Calculated properties

PRu₄Si in #11
functional: r²SCAN
cell volume per atom: 13.2 Å³ per atom

Cd₂F₆Sn in #162
functional: r2SCAN+rVV10
cell volume per atom: 15.7 Å³ per atom

As₄IO₆Rb in #191
functional: r2SCAN+rVV10
cell volume per atom: 18.6 Å³ per atom

orthorhombic perovskite SZO in #62
functional: r2SCAN+rVV10
cell volume per atom: 13.8 Å³ per atom
measured: volume 13.79 Å³/atom (diffraction)

CuSi₂Zr in #129
functional: r²SCAN
cell volume per atom: 15.5 Å³ per atom

Cu₄PdSm in #160
functional: BEEF-vdW
cell volume per atom: 16.1 Å³ per atom

double perovskite Ba₂INaO₆
functional: r2SCAN+rVV10
cell volume per atom: 14.3 Å³ per atom

Ge₂IrLa in #71
functional: GGA-PBEsol
cell volume per atom: 20.0 Å³ per atom

KNa₅P₂ in #71
functional: r2SCAN+rVV10
cell volume per atom: 28.6 Å³ per atom

B₂HKPt₂ in #123
functional: r²SCAN
cell volume per atom: 15.5 Å³ per atom

BiF₈Tl in #2
functional: r2SCAN+rVV10
cell volume per atom: 13.8 Å³ per atom

CsSbSr in #129
functional: r2SCAN+rVV10
cell volume per atom: 47.2 Å³ per atom

GePbS₂ in #11
functional: rev-vdW-DF2
cell volume per atom: 23.7 Å³ per atom

CuI₄La in #88
functional: r²SCAN
cell volume per atom: 35.6 Å³ per atom

CsTaO3 in R-3
functional: rev-vdW-DF2
cell volume per atom: 17.9 Å³ per atom

KAc2Te3 in P-3m1
functional: r²SCAN
cell volume per atom: 40.2 Å³ per atom

Ge₂Ru₅TiV₂ in #160
functional: r²SCAN
cell volume per atom: 13.6 Å³ per atom

AlC₄Ta₃Ti₂ in #187
functional: r²SCAN
cell volume per atom: 12.0 Å³ per atom

BiLaO₂Te in #107
functional: r2SCAN+D4
cell volume per atom: 21.1 Å³ per atom

Ni4SiP in P-6
functional: r²SCAN
cell volume per atom: 10.9 Å³ per atom

Ti4Ni2Cu2Hg3 in I4/mmm
functional: r²SCAN
cell volume per atom: 15.7 Å³ per atom

Ag₃NbS₄ in #215
functional: r²SCAN
cell volume per atom: 27.7 Å³ per atom

Lu₂Pr₃Pt₃ in #193
functional: r²SCAN
cell volume per atom: 25.1 Å³ per atom

zirconium ditelluride (ZrTe₂) in #186
functional: r2SCAN+D4
cell volume per atom: 32.2 Å³ per atom